DFT results

rVV10 run on BiSb3P4Te4 (P1) (remark: doubtful: the gap is so narrow that the bands may be crossed or inverted) finished: calculated band gap = 0.05 eV
r2SCAN meta-GGA run on chalcopyrite CuAlSe2 (I-42d) finished: calculated band gap = 1.50 eV; vs lab value: band gap 2.7 eV (chalcopyrite, 298 K)
r2SCAN meta-GGA run on CsNa2SbO4 (I-42m) finished: calculated band gap = 3.17 eV
HSE06 hybrid DFT run on Mo2N (R-3m), at 8 GPa finished: calculated band gap = 0.00 eV; vs lab value: Mo2N (phase not stated) at ambient pressure: band gap 0 eV (a metal, no gap)
HSE06 hybrid DFT run on BaCu2As2 (P4/mmm) finished: calculated band gap = 0.00 eV
LC-ωPBE run on SnGe3Se3Te (Pm), -2.4% biaxial strain in the (001) plane finished: calculated band gap = 4.02 eV
WC run on Ca4PSbO (I4mm) finished: calculated band gap = 1.13 eV
r2SCANh run on InBi2O4Br (P4/mmm) finished: calculated band gap = 2.59 eV
DD-r2SCANH run on CdAs2 (I4122) finished: calculated band gap = 1.01 eV; vs lab value: band gap 1.0 eV (approximate value, crystalline)
r2SCAN+D3(BJ)-ATM run on PtN2 (Pa-3), +2.4% biaxial strain in the (001) plane finished: calculated band gap = 1.22 eV
HSE03 run on Fe2CoB2 (P2/m) (remark: doubtful: the cell isn't fully relaxed) finished: calculated band gap = 0.00 eV
optB88-vdW run on YW2Si2C (P4/mmm) finished: calculated band gap = 0.00 eV
HSE06 hybrid DFT run on Pt2Te2ClF3 (P1) finished: calculated band gap = 2.17 eV
DD-r2SCANH run on Zn2SiGeSe6 (R3), -0.75% uniaxial strain along [0001] finished: calculated band gap = 1.06 eV
HISS run on TaSnPtS6 (Cm) finished: calculated band gap = 0.00 eV
r2SCAN-L run on Sr2SSe (P4/mmm) finished: calculated band gap = 2.62 eV
HSE06 hybrid DFT run on NbWRuNi (P-1) finished: calculated band gap = 0.00 eV
HSE06 hybrid DFT run on manganese aluminum boride MAB phase (Cmmm), -1% uniaxial strain along [100] finished: calculated band gap = 0.00 eV; vs lab value: unstrained Mn2AlB2 (Cmmm): band gap 0 eV (metallic, no gap)
HSE06 hybrid DFT run on barium aluminosilicate (BaAl2Si2O8) (P-3) finished: calculated band gap = 6.74 eV
optPBE-vdW run on TiTa2V3C3 (P3m1) finished: calculated band gap = 0.00 eV
DFT-LDA run on Ge4SnTe5 (R-3m) finished: calculated band gap = 0.21 eV
HSE06 hybrid DFT run on Zn5InTe (P4/mmm) finished: calculated band gap = 0.00 eV
HSE06 hybrid DFT run on GeN2 (Pa-3), on the lattice of SiN2 finished: calculated band gap = 5.64 eV
GW (G₀W₀@HSE06) run on rock-salt lead selenide (Fm-3m) finished: calculated band gap = 0.94 eV; vs lab value: band gap 0.28 eV (300 K, direct)
HSE06 hybrid DFT run on Rb2CP2 (C2/m) finished: calculated band gap = 2.26 eV
B1WC run on TlAuI2 (C2/m) finished: calculated band gap = 2.24 eV
HSE06 hybrid DFT run on ScGe2GaSeS4 (Cm), on the lattice of ScGe2SbSeS4 finished: calculated band gap = 0.68 eV
AM05 run on Ga2ScAsS3 (Cm) finished: calculated band gap = 0.92 eV
r2SCAN meta-GGA run on Sb4Se3 (R-3m) finished: calculated band gap = 0.00 eV
r2SCAN meta-GGA run on WGe2 (I4/mmm), +1% uniaxial strain along [110], other dimensions held finished: calculated band gap = 0.00 eV
HSE06 hybrid DFT run on RhPt2Sn (P4/mmm), -2.4% uniaxial strain along [110] finished: calculated band gap = 0.00 eV
HSE06 hybrid DFT run on Be2Hg2STe3 (Pmm2), -1% biaxial strain in the (001) plane finished: calculated band gap = 0.92 eV